DFT results

When c-BN (at p = 2 GPa) is calculated with RPBE, the hole effective mass m$_h$* harmonically averaged over directions is 0.533 m_e.

We ran PET-OMAD-S (machine-learned potential) on GeN$_2$Zn in R$\bar{3}$m and found that its shear modulus (VRH average) is 102.4 GPa, its Hill-averaged Young's modulus is 264.7 GPa, its elastic stiffness constant C$_{11}$ is 454.9 GPa, its elastic stiffness constant C$_{12}$ is 124.1 GPa, its elastic stiffness constant C$_{13}$ is 80.89 GPa and its elastic stiffness constant C$_{33}$ is 432.4 GPa.

When Cu$_3$Ni in P$\bar{6}$m2 is calculated with DFT (PBEsol), the unit-cell parameter a is 2.490 Å, the c-axis length is 8.221 Å, the mass per unit volume is 9.379 g cm⁻³ and the average distance from each atom to its closest neighbor is 2.490 Å.

We ran DFT (PBEsol) on B$_6$Mo$_2$Ta in R$\bar{3}$m and found that its cell volume per atom is 8.8 Å³ per atom.

We ran DFT (PBEsol) on hcp Hf (at p = 1 GPa) and found that its volume change is -0.864 %.

We ran PET-OMAD-S (machine-learned potential) on In$_3$NP$_2$ in I$\bar{4}$m2 and found that its shear modulus (VRH average) is 34.66 GPa, its Hill-averaged Young's modulus is 91.08 GPa, its elastic stiffness constant C$_{11}$ is 143.3 GPa, its elastic stiffness constant C$_{12}$ is 39.22 GPa, its elastic stiffness constant C$_{13}$ is 66.08 GPa and its elastic stiffness constant C$_{33}$ is 105.3 GPa.

When Al$_3$Os$_2$ in I4/mmm is calculated with DFT (PBEsol), the ρλ product along [001] is 37.16 10⁻¹⁶ Ω m².

When K2PtBr4 in P4/mmm is calculated with DFT-LDA, the cell volume per atom is 29.9 Å³ per atom.

When NbSi$_4$W in P4/mmm is calculated with DFT (PBEsol), the intrinsic resistivity at 300 K is 15.8 micro-ohm cm.

We ran PET-OMAD-S (machine-learned potential) on ordered K$_{0.25}$Li$_{0.75}$I in Pm$\bar{3}$m and found that its shear modulus (VRH average) is 9.99 GPa, its Hill-averaged Young's modulus is 25.32 GPa, its highest Gamma-point phonon wavenumber of the calculated cell is 196.7 cm⁻¹, its isotropic Poisson ratio (VRH) is 0.267, its longitudinal acoustic velocity (polycrystalline average) is 2.891 km s⁻¹ and its shear sound speed (polycrystalline) is 1.630 km s⁻¹.

Experiment gives HfRu (Pm-3m) a volume of 16.77 Å³/atom (diffraction). When B2 HfRu is calculated with DFT-LDA, the cell volume per atom is 16.1 Å³ per atom.

We ran r2SCAN meta-GGA on KLi2Sb in Fm-3m and found that its cell volume per atom is 23.3 Å³ per atom.

Experimentally, AlBO3 (R-3c) has a volume of 7.91 Å³/atom (diffraction). When calcite-type AlBO$_3$ is calculated with DFT-LDA, the cell volume per atom is 7.7 Å³ per atom.

We ran DFT (PBEsol) on Al$_3$CoCu in P3m1 and found that its lowest Γ-point phonon frequency excluding acoustic modes (imaginary reported as negative) is 182.7 cm⁻¹, its ρ$_{ab}$ (phonon-limited, 300 K) is 5.765 micro-ohm cm, its phonon-limited resistivity along the c axis at 300 K is 9.335 micro-ohm cm, its λ is 0.134 and its mean free path l$_e$ of conduction electrons at 300 K is 25.24 nm.

We ran PET-OMAD-S (machine-learned potential) on LiAgSb2 in P4/nmm and found that its lowest Γ-point phonon frequency excluding acoustic modes (imaginary reported as negative) is -39.38 cm⁻¹.

When rock-salt SbSn in Fm$\bar{3}$m is calculated with MS2, the DOS near E$_F$ (about ±0.2 eV) is 0.414 states/eV per atom and the average electron speed at the Fermi level is 14.04 10⁵ m/s.

Measurements on CdGa2S4 (I-4) find a = 5.577, c = 10.08 Å (thiogallate) and a density of 4.03 g/cm³ (defect chalcopyrite). We ran DFT (PBEsol) on defect chalcopyrite CdGa$_2$S$_4$ and found that its unit-cell parameter a is 5.517 Å, its c-axis length is 10.18 Å, its mass per unit volume is 4.073 g cm⁻³, its average distance from each atom to its closest neighbor is 2.319 Å, its smallest first-neighbour distance of gallium is 2.284 Å and its maximum distance from Ga to its first-shell neighbors is 2.285 Å.

We ran DFT-LDA on beta′-AgMg (+4.5% (001) biaxial strain) (remark: doubtful: the k-mesh, or the interpolation on it, may be too coarse; without LO-TO splitting) and found that its highest optical phonon frequency at Γ is 210 cm⁻¹.

Experiment gives unstrained CdTe (F-43m) a highest zone-centre phonon of 141 cm⁻¹ (Raman scattering). We ran DFT (PBEsol) on CdTe (+3% (001) biaxial strain) (remark: without LO-TO splitting) and found that its highest optical phonon frequency at Γ is 139 cm⁻¹.

When Al$_2$C$_2$Nb$_3$W in P3m1 is calculated with DFT (PBEsol), the mass per unit volume is 8.018 g cm⁻³, the average distance from each atom to its closest neighbor is 2.314 Å, the unit-cell parameter a is 3.070 Å, the c-axis length is 13.72 Å and the average distance from the Nb site to its 3 nearest neighbors is 2.166 Å.

We ran HSE03 on ordered Sc$_{0.5}$Al$_{0.5}$N in P4/nmm (+0.8% (001) biaxial strain) and found that its theoretical lowest direct bandgap is 1.065 eV.

As measured, Ag (Fm-3m) has a plasma energy of 9 eV (approximate, Drude plasma energy), a plasma energy of 9.1 eV (Drude model parameter) and a plasma energy of 9.1 eV (Drude, interband term separate). When hcp Ag (initially HCP) is calculated with DFT (PBEsol), the DOS near E$_F$ (about ±0.2 eV) is 0.280 states/eV per atom, the average electron speed at the Fermi level is 13.34 10⁵ m/s, the Drude ħω_p (rms average over x, y and z) is 9.098 eV, the ω$_p$ (basal plane) is 9.117 eV, the c-axis unscreened plasma energy is 9.060 eV and the ⟨ρλ⟩ (orientational average) is 8.187 10⁻¹⁶ Ω m².

We ran DFT-LDA on AgCo$_2$Ta in P4/mmm and found that its cell volume per atom is 12.8 Å³ per atom.

Measurements on H2Hf (I4/mmm) find a volume of 8.79 Å³/atom (diffraction). When epsilon-H$_2$Hf in I4/mmm is calculated with DFT-LDA, the cell volume per atom is 8.3 Å³ per atom.

As measured, MgO3Zn2 (alloy, P63mc) has a band gap of 3.99 eV (film, optical transmission). We ran PBE0 on MgO$_3$Zn$_2$ in P3m1 (uniaxial [0001] strain of +1.5%, laterally clamped) and found that its theoretical lowest direct bandgap is 3.634 eV.

Measurements on AlAs (F-43m) find an electron mass of 0.35 m_e (density-of-states, approximate). We ran LAK on wurtzite AlAs and found that its CBM effective mass is 0.33 m_e.

When NNbRu in P4/nmm is calculated with DFT (PBEsol) (remark: without LO-TO splitting), the highest optical phonon frequency at Γ is 581 cm⁻¹.

We ran DFT (PBEsol) on fluorite-type PtSn2 in Fm-3m and found that its intrinsic resistivity at 300 K is 11.5 micro-ohm cm.

We ran HSE06@PBE on marcasite-type As$_2$Ru (-1.5% (100) biaxial strain) and found that its theoretical lowest direct bandgap is 1.311 eV.

When half-Heusler CoSbTi in F$\bar{4}$3m (+1.2% (001) biaxial strain) is calculated with DFT (PBEsol), the static k value is 31.3.

When ordered BaMo$_{0.5}$W$_{0.5}$O$_4$ in I$\bar{4}$ is calculated with DFT (PBEsol), the optical birefringence (extraordinary minus ordinary) is 0.000.

We ran DFT (PBEsol) on ZnSiN2 in R3m (-4.5% biaxial strain in the (0001) plane) and found that its cell volume per atom is 9.7 Å³ per atom.